Computed values

crystal  space group  case  theory  remark  result  observed
tetragonal ZnSnO₂  No. 99  -  r²SCAN+rVV10  -  conduction-band effective mass 0.50 m₀  -
orthorhombic Gd₂Ir₃Al₉  No. 63  -  PBE+U  -  unit-cell parameter a 13.08 Å; cell length b 7.626 Å; lattice parameter c 9.528 Å  -
orthorhombic ordered Sn₀.₅Ge₀.₅O₂  No. 31  -  GGA-PBE  -  directionally averaged hole effective mass (harmonic mean) 1.499 m₀  -
HgTe  F-43m  +0.8% uniaxial strain along [110]  TASK  -  calculated electronic band gap 0.0 eV  unstrained HgTe (F-43m): band gap = 0.0 eV (300 K)
TmN  Fm-3m  -  PET-OMat-S (machine-learned potential)  -  incompressibility 170 GPa  -
2H-SiC  -  uniaxial strain ε = +1.2% along [1-100]  PET-MAD-S 1.6 (machine-learned potential)  -  volume 10 A^3/atom  unstrained SiC (P63mc): volume = 10.34 Å³/atom (diffraction)
trigonal Sn₂GeC  No. 156  -  PET-OMAD-S (machine-learned potential)  -  elastic stiffness coefficient c44 32.64 GPa; Poisson's ratio (Voigt–Reuss–Hill average) 0.311; Vickers hardness (empirical model) 4.752 GPa; speed of sound (longitudinal, polycrystalline) 4.304 km/s; transverse elastic wave velocity in the polycrystal 2.255 km/s; elastic Debye temperature θD 269.6 K  -
hexagonal Ag₂Hg  No. 194  -  PET-OMAD-S (machine-learned potential)  -  minimum optical phonon frequency ω_min at the Γ point (imaginary modes negative) -26.41 1/cm  -
monoclinic Sn₂Ge₂SeTe₃  No. 8  uniaxial strain ε = -3% along [001]  revPBE  -  calculated electronic band gap 0.2 eV  -
trigonal Al₃SbAs₂  No. 156  -  mBJ  -  directionally averaged hole effective mass (harmonic mean) 0.286 m₀  -
tetragonal Sr₂HfRuO₆  No. 87  strained +3.38% in shear between [110] and [001]  GGA-PBE  doubtful: the cells may differ in a second way, such as a distortion that only some of them made, so their differences needn't come from the stated change  N(E) within ~0.2 eV of EF 0.283 states/eV per atom; spin polarization ratio near the Fermi energy -98.92 %; E_strained − E_unstrained 1.997 meV atom⁻¹; shear stress component 1.985 GPa  -
hexagonal Ba₃SSe₂  No. 187  -  GGA-PBE  -  elastic stiffness coefficient c33 74.22 GPa; elastic stiffness coefficient c44 21.20 GPa  -
rhombohedral AlNi  No. 166  -  SevenNet-0 (machine-learned potential)  without LO-TO splitting  highest phonon wavenumber at q = 0 (without LO–TO splitting) 349 1/cm  -
Sr2HfNbO6  P4/mmm  -  GGA-PBE  without LO-TO splitting  highest phonon wavenumber at q = 0 (without LO–TO splitting) 717 1/cm  -
monoclinic GeSi₂N₄  No. 6  -  GGA-PBE  -  conduction-band effective mass 0.40 m₀  -
trigonal Lu₂Ge₂O₅  No. 164  at 1.5 GPa  PET-MAD-S 1.6 (machine-learned potential)  -  volume 14 A^3/atom  -
Zr2Pb4C3Ge3  P3m1  -  GGA-PBE  -  volume 23 A^3/atom  -
tetragonal ordered AlP₀.₆As₀.₄  No. 119  -  GGA-PBEsol  -  calculated smallest direct gap 1.434 eV  -
ferroelectric orthorhombic ZrO₂  -  -  rigid-ion Morse (force field)  -  volume 11 A^3/atom  volume = 11.28 Å³/atom (diffraction)
tetragonal PbSnSeTe  No. 123  biaxially strained by -1.5% in the (001) plane  GGA-PBE  -  E_strained − E_unstrained 5.860 meV atom⁻¹; direction-averaged in-plane stress σip (positive for tension) -1.956 GPa  -
tetragonal BaLi₂SnSe₄  No. 112  -  LAK  doubtful: it includes the strain energy of another functional's geometry  relative energy vs. I-42m ordering 168.2 meV atom⁻¹  -
monoclinic FeNiBr₄  No. 12  -  vdW-DF-cx  -  N(E) within ~0.2 eV of EF 0.785 states/eV per atom; spin polarization ratio near the Fermi energy -99.99 %; maximum site-projected spin moment 3.585 Bohr magnetons  -
tetragonal CuTaCo₂  No. 123  -  EAM (force field)  doubtful: it relaxed to a cell whose proportions differ from the given one's by over 8%  elastic stiffness coefficient c11 133.6 GPa; elastic stiffness coefficient c12 140.4 GPa; elastic stiffness coefficient c13 134.0 GPa; elastic stiffness coefficient c33 140.3 GPa; elastic stiffness coefficient c44 89.38 GPa  -
CoIr2Si6  I4/mmm  -  PET-OMat-S (machine-learned potential)  -  incompressibility 163 GPa  -